{"formula": "Na2ZnBr4", "sg": "Cmmm", "case": "biaxially strained by +1% in the (001) plane", "xc": "DFT-PBEsol", "volume [Å³ per atom]": 28.2, "experiment": "unstrained Na2ZnBr4 (Pnma): volume = 29.81 Å³/atom (diffraction)"}